First-principles data

AlScSb2 (R3m), neutral Al vacancy defect (VAl), calculated in a cell of 28 atoms by PBE => net spin moment of the cell 0.998 μB, largest spin moment on one atom 0.081 μB
MnAs (Pnma) by rev-vdW-DF2 => calculated band gap 0.00 eV; vs experiment: MnAs (P63/mmc): band gap = 0 eV (a metal, no gap)
GaAs, substitutional Sb impurity at the As site (SbAs), 1 out of 16 by PBE => substitution energy 0.51 eV
Mg3CdS3Se (R3m) by PET-OMAD-S (machine-learned potential) => shear modulus (Hill average) 15.38 GPa, Young's modulus (Hill average) 42.14 GPa, elastic constant C11 79.22 GPa, elastic constant C12 43.70 GPa, elastic constant C13 38.76 GPa, elastic constant C33 84.40 GPa
Ga2In2SeS3, two-dimensional structure by PBEsol+D3 (remark: doubtful) => electron affinity 4.32 eV
Hf3C2N(100) (C2/m), d_slab = 20.5 Å by PBE (remark: doubtful: it includes the strain energy of another functional's geometry) => surface energy 1.56 J/m2
Zr5CN4(110) (I4/mmm), d_slab = 4.6 Å by LDA => work function 2.94 eV
TiHfN2(11-20) (P-6m2), d_slab = 4.6 Å by PET-OMAD-S (machine-learned potential) => surface energy 2.64 J/m2
Ga4N2PAs (P3m1), neutral Ga vacancy (next to 3 N), 32-atom cell, from the pure elements by PBEsol (remark: doubtful: it includes the strain energy of another functional's geometry) => defect formation energy 3.09 eV
CoPd (P4/mmm) by SevenNet-l3i5 (machine-learned potential) => volume 13.5 Å³/atom
P2S3 (P-1), sheet, 1 layer by PBE0@PBE => ionization energy 6.61 eV
chalcopyrite ZnGeAs2, neutral interstitial O atom (O_i), 32-atom cell, chemical potentials of the pure elements by MACE-MPA-0+D3(BJ) (machine-learned potential) => defect formation energy -1.10 eV
GeSi3C3Sn(11-20) (P3m1), d_slab = 8.3 Å by r²SCAN => ionization energy 4.61 eV
TlBS3(010) (P21/c), d_slab = 11.8 Å by r²SCAN => surface energy 0.09 J/m2
Al2Co (P-3m1) by r²SCAN => net moment 0.27 μB/atom
SnKP (P63mc), neutral P vacancy defect (VP), 24-atom cell, chemical potentials of the pure elements by r²SCAN (remark: doubtful) => defect formation energy 1.98 eV